Simulation summary

Formula; Space group; System; Method; Remark; Result; measured
rhombohedral ordered Sn0.5Ge0.5; R-3m; (11-20) surface, hydrogen-terminated film, 6.5 Å thick; DFT (LDA); doubtful: it includes the strain energy of another functional's geometry; surface energy γ relative to the bulk crystal and gas-phase H2 0.264 J m⁻²; -
trigonal Al6P5N; P31m; H_i (q = 0), supercell of 36 atoms; DFT-PBE; doubtful: the moment doesn't fit the electron count, so bands are partly filled on this k-mesh; "total spin moment ms of the cell 0.853 Bohr magnetons; highest spin magnetic moment among all atomic sites 0.161 Bohr magnetons"; -
tetragonal HfTi2N3; I4/mmm; (110) surface, d_slab = 4.4 Å; DFT-PBE; -; specific surface energy 1.36 J m⁻²; -
rhombohedral Zn2PI; R3m; -; SevenNet-l3i5+D3(BJ) (machine-learned potential); -; V/N 24.7 Å³ per atom; -
monoclinic zirconium orthogermanate; C2/m; -; HSE06@PBE; -; theoretical band gap 5.50 eV; -
Ru2Al3; I4/mmm; (001) surface, 14.3 Å film; BLYP; doubtful; density of states within about 0.2 eV of the Fermi energy 0.214 states/eV per atom; -
hexagonal niobium(IV) sulfide; P63/mmc; two-dimensional (2D) nanosheet, number of layers: 2; LDA+SOC; -; density of states within about 0.2 eV of the Fermi energy 0.824 states/eV per atom; -
HfTi3N4; P4/mmm; (110) surface, 4.3 Å film; PET-OMAD-S (machine-learned potential); -; specific surface energy 1.36 J m⁻²; -
Y2Sc2Si3; P-6m2; -; DFT-r2SCAN; -; V/N 25.4 Å³ per atom; -
monoclinic ordered GeS0.5Se0.5; P21/m; two-dimensional (2D) nanosheet, number of layers: 3; PW91; -; ionization potential 4.74 eV; GeS0.5Se0.5 (alloy, Pnma): ionisation energy 5.6 eV (XPS)
In3GaTe4; Pm; sheet, 3 layers; PBEsol+D3(BJ); doubtful; electron affinity (EA) 4.37 eV; -
orthorhombic ordered Si0.5Ge0.5; Pmma; (100) surface, hydrogen-terminated film, 7.9 Å thick; DFT-PBE; -; ionization potential 4.63 eV; -
trigonal In3Al3N4P2; P3m1; Ge_Al (next to 3 N), x_Ge = 16.7%; DFT-r2SCAN; -; "lattice constant a 3.552 Å; c-axis lattice parameter 17.79 Å; average of the 3 shortest interatomic distances from the doping site 2.107 Å; relative change in volume per atom 1.407 %"; -
CdHgSSe; R3m; neutral S-on-Se antisite, 28-atom cell; DFT-PBE; -; "mean outward displacement of first-shell atoms from the defect site -0.087 Å; largest displacement magnitude among host-lattice atoms 0.100 Å"; -
trigonal titanium disulphide; P-3m1; Ti_i (q = 0), supercell of 27 atoms; PBE+D3(BJ); -; density of states within about 0.4 eV of the Fermi energy 0.398 states/eV per atom; -
trigonal ordered Sn0.25Ge0.375Si0.375; P3m1; -; SevenNet-0 (machine-learned potential); -; formation energy from the elements 0.09 eV atom⁻¹; -
tetragonal CsAg4Se3; P4/mmm; Br_Se (4-fold site), 1 in every 12 substituted; DFT-PBEsol; doubtful: it includes the strain energy of another functional's geometry; substitution energy E_sub -1.12 eV; -
Ga2AsSb; P3m1; Zn substituting for Ga (next to 3 As and 1 Sb), 1 in 18; DFT-PBE; doubtful; substitution energy E_sub 0.22 eV; -
ordered W0.5Mo0.5S2; -; Bi_Mo in a sheet, x_Bi = 16.7%; DFT (LDA); -; work function Φ 5.74 eV; -
HfVO4; Pmn21; Sb substituting for V, 1 in 4; DFT-r2SCAN; -; substitution energy E_sub 2.77 eV; -
monoclinic rubidium dihydrogen orthophosphate; P21/m; -; MACE-MPA-0 (machine-learned potential); -; V/N 14.2 Å³ per atom; volume 13.58 Å³/atom (diffraction)
monoclinic Na3InCo2O6; C2/m; -; HSE03; doubtful: it includes the strain energy of another functional's geometry; energy relative to the composition-weighted average of NaCoO2 and NaInO2 in their R-3m forms 63.01 meV/atom; -
rock-salt NbC; Fm-3m; (001) surface, 17.7 Å film; DFT (LDA); -; specific surface energy 1.80 J m⁻²; NbC (Fm-3m): mean surface energy 2.35 J/m²
HfTiCo2Sb2; R3m; (11-20) surface, 6.3 Å film; DFT-PBEsol; -; work function Φ 4.22 eV; -
Be5Sc; P6/mmm; neutral Be vacancy (6-fold site), 36-atom cell, Sc-rich; DFT (LDA); -; E_form 1.36 eV; -
rhombohedral ScSnSbTe4; R3m; two-dimensional (2D) nanosheet, 1 layer thick; HSEsol; -; theoretical band gap 0.83 eV; -
TaVO5; P21/m; -; DFT-HSE06; -; theoretical band gap 2.97 eV; -
triclinic AlIn3Ga2N6; P1; -; DFT-PBE; -; theoretical band gap 0.78 eV; -
trigonal Pb6SeTe5; P-3m1; Sb_Pb (site 3 of 3), 1 in every 18 substituted; DFT-PBEsol; doubtful; "total spin moment ms of the cell 0.210 Bohr magnetons; highest spin magnetic moment among all atomic sites 0.016 Bohr magnetons"; -
hexagonal CaGa2; P63/mmc; (10-10) surface, d_slab = 11.5 Å; DFT-r2SCAN; doubtful: the cells may differ in a second way, such as a distortion that only some of them made, so their differences needn't come from the stated change; work function Φ 4.31 eV; -
monoclinic SnNbVS6; Cm; -; DFT-PBE; -; net magnetization 0.13 μB per atom; -
GeSiO4; P21/c; (001) surface, 4.7 Å film; HSEsol; -; ionization potential 9.49 eV; -